Pt₅S₃Se₆Te (P3m1), +2.25% biaxial strain in the (0001) plane, other dimensions held; HSE06+D3(BJ); theoretical VBM–CBM gap: 0.00 eV
cesium indium hydride Cs₂InH₅ (P4/mmm), +2% uniaxial strain along [110], other dimensions held; HSE06+BSE; binding energy of the lowest zero-momentum exciton: 0.602 eV
In5C3N (P63mc); r²SCAN (remark: doubtful: the result may have an error that comes from the set-up or the analysis); average first-shell bond length around the In site: 2.231 Å
barium cobalt silver nitride Ba₂CoAgN (P4/mmm); HSE06; density of states within about 0.2 eV of the Fermi energy: 0.326 states/eV per atom
rubidium zinc chloride RbZn₂Cl₅ (C2); HSE06 (remark: doubtful); hole conductivity effective mass (directional harmonic mean): 2.112 mₑ
Cd3HgZn4Se8 (R3m); TM; theoretical VBM–CBM gap: 0.41 eV
C₅H₃BrN₂Se₂ (P1), at 4 GPa; rVV10; electron band mass: 0.84 mₑ
Bi₂O₂Te (I4/mmm), +2.4% biaxial strain in the (100) plane; r²SCAN; c: 13.10 Å; density: 9.132 g cm⁻³; ⟨dNN⟩: 2.566 Å; d_min(O–first shell): 2.335 Å; longest O bond length in the first coordination shell: 2.376 Å; relative change in the (100) interplanar spacing: -1.748 %; vs experimental value: unstrained Bi2O2Te (tetragonal layered, I4/mmm): a = 3.98, c = 12.7 Å
Ru-Rh-Al compound Ru₂RhAl₄ (R-3m); HSE06; formation energy per atom: -0.79 eV atom⁻¹
nickel aluminum germanide Ni₇AlGe₂ (I4/mmm); r²SCAN; V/N: 12.3 A^3/atom
ZrIrSi (Pnma); TM; density of states within about 0.4 eV of the Fermi energy: 0.529 states/eV per atom
Sc3Ni2Hg (P4/mmm); r²SCAN; density of states within about 0.2 eV of the Fermi energy: 0.640 states/eV per atom
Ti-Cu-Ni compound Ti₁₂Cu₃Ni (I4/mmm); SCAN+rVV10; density of states within about 0.4 eV of the Fermi energy: 1.027 states/eV per atom
platinum zinc gallium silicide Pt₂Zn₄GaSi (P-62m); PBEsol; V/N: 15.1 A^3/atom
chalcopyrite ZnSnP₂, +2% biaxial strain in the (110) plane; HSE06; relative change in the (110) interplanar spacing: -1.089 %
LiNCO (R-3); PBE0; theoretical VBM–CBM gap: 7.31 eV